Computed values

When LiTiRhSi [F-43m] (temperature: 900, bands: hse06, carriers: holes, doping: 19) is calculated with AMSET without the carriers' screening of phonons (r²SCAN's bands fitted to HSE06's, with spin-orbit coupling), the Seebeck coefficient calculated with AMSET at 900 K and a hole concentration of 10¹⁹ cm⁻³ is 686 uV/K, the (S²σ)_max for hole doping (AMSET, T = 900 K) is 100.5 μW/(cm K²), the peak thermoelectric power factor (PF) for holes along the most favorable axis calculated with AMSET at 900 K is 100.5 μW/(cm K²), the ratio of the maximum p-type power factor along the best axis to the worst-axis power factor at the same carrier concentration (AMSET, 900 K) is 1.0 and the dimensionless figure of merit at 900 K, optimized over hole concentration, for an assumed phonon thermal conductivity is 3.56.
When Hf5Ge3C [P63/mcm] (gap: HSE06) is calculated with Meep, on r²SCAN, the two-pitch best-focus delta of the mask is 6.4 nm and the dense-line contrast of the mask is 93.7 %.
When Ag2GaAlO4 [P-3m1] is calculated with r²SCAN, the magnetization M is 0.0 μB per atom.
We ran r²SCAN+U on coffinite (uranous silicate) and found that its MFP above which phonons contribute half of κL at 600 K from the Boltzmann transport equation with r²SCAN+U is 35.5 nm and its 4-phonon to total scattering rate ratio τ_4ph⁻¹/τ_tot⁻¹ for heat-carrying modes (phonon BTE, r2SCAN+U, 600 K) is 8.0 %.
We ran r²SCAN on MoTc6Ge [P-6m2] and found that its magnetization M is 0.0 μB per atom.
We ran optB86b-vdW on tantalum disulphide [P63mc] and found that its ΔEf is -1.1 eV atom⁻¹. Experimentally, TaS2 (P63/mmc) has a formation enthalpy of -354 kJ/mol (powder, Kubaschewski's thermochemical tables).
We ran r²SCAN on ErFe2Ga2C [P4/mmm] (remark: 4f moments left out) and found that its maximum on-site magnetic moment is 2.00 μB, its magnetisation μ0M is 0.00 T, its spin polarization ratio at the Fermi energy (absolute value) is 0.00 % and its lowest energy among non-FM spin configurations, referenced to FM is -41 meV per magnetic atom.
We ran r²SCAN on the (131) surface of Mo3C2 [C2/m] and found that its E_surf is 1.7 J/m2.
We ran r²SCAN with independent particles and HSE06's gap, at 589 nm on GeSiB2As4O13 [P1] (gap: HSE06, wavelength: 589, thickness: 500) and found that its refractive index n at 589 nm (below the direct band gap) is 1.60 and its birefringence at 589 nm (if below the direct band gap) is 0.101.
We ran r²SCAN on Ca2Ga3Si3O12F [P21/m] and found that its ΔEf is -2.8 eV atom⁻¹.
When beryllium phosphorus nitride [R-3] (temperature: 300, grain: 20) is calculated with Boltzmann equation in r²SCAN, the average lattice thermal conductivity at 300 K from the Boltzmann transport equation with r2SCAN is 93.01 W m-1 K-1, the smallest principal value of the lattice thermal conductivity tensor at 300 K from the Boltzmann transport equation with r²SCAN is 78.21 W m-1 K-1, the ratio of largest to smallest principal lattice thermal conductivity at 300 K from the phonon Boltzmann equation at the r²SCAN level is 1.57, the average phonon broadening relative to mode frequency at 300 K from the BTE with the r2SCAN functional is 0.22 %, the fractional contribution of intermode tunnelling to κph at T = 300 K from the phonon Boltzmann equation in r2SCAN is 0.83 % and the average lattice thermal conductivity at 300 K for a grain size of 20 nm (r2SCAN) is 10.7 W m-1 K-1.
We ran HSE06 on Cd2ZnO3 [Imm2] (remark: or more) and found that its smallest HSE06 direct gap between the first and second conduction bands near the band edge is 3 eV and its minimum vertical separation between the two lowest conduction bands near the CBM (HSE06, up to 5 eV) is 5.00 eV.
We ran r²SCAN on La3NiO [Pnma] (spin-orbit: if heavy) and found that its phonon-limited resistivity at 300 K along the most conductive direction (r2SCAN, with any spin-orbit correction) is 134.16 uOhm cm, its ρ_max/ρ_min over directions (r2SCAN, SOC-corrected where applicable) is 1.50, its ρph(77 K) from Ziman's formula (r2SCAN, with any SOC correction) is 35.66 uOhm cm, its phonon-limited TCR at 300 K (r2SCAN, including any SOC correction) is 0.344 % per K, its τ_Drude (300 K, r2SCAN, SOC-corrected where applicable) is 7.5 fs and its bare plasma frequency from the r2SCAN functional, after any correction for spin-orbit effects is 1.98 eV.
We ran MPB, on r²SCAN with the gap of HSE06 on Hf3Zr4GeO16 [P-4] and found that its minimum wavelength for anomalous GVD in a waveguide is 506 nm.
When Ti2N2ICl [Pmma] is calculated with r²SCAN+rVV10, the bulk elastic modulus is 34 GPa.
When CsKAs [P63/mmc] is calculated with a fit to the RPA's screening (on r²SCAN's bands), the range-separation parameter of the model dielectric function is 1.08 Å⁻¹.
We ran PBEsol+U+V (U and V by linear response) on Na4Mg2CrSiO8 [P1] (element: Cr) and found that its highest PBEsol+U+V on-site magnetic moment is 1.54 μB.
When WMoS4 [P-6] is calculated with r²SCAN+rVV10, the theoretical density is 5.99 g cm⁻³, the formation energy with respect to competing phases is 13 meV per atom and the cohesive energy per atom is 5.39 eV atom⁻¹.
We ran r²SCAN on Ti4V4Fe15Si9 [R3m] and found that its cell volume per atom is 11 Å³/atom.
When MgAl2Si3O10 [P-1] is calculated with r²SCAN, the bulk elastic modulus is 181 GPa.
We ran HSE06 on Mg2ZnAs2 [I41/acd] and found that its calculated Eg is 1.6 eV.
When Zn2Pt3O8 [P4332] is calculated with r²SCAN, the theoretical density is 9.19 g cm⁻³, the formation energy with respect to competing phases is 80 meV per atom and the cohesive energy per atom is 4.16 eV atom⁻¹.
We ran r²SCAN on La2NiTe6 [Amm2] and found that its middle plasma frequency divided by the lowest is 11.9.
We ran r²SCANh on AgCuHgZnBr6 [C2] and found that its ΔEf is -0.7 eV atom⁻¹.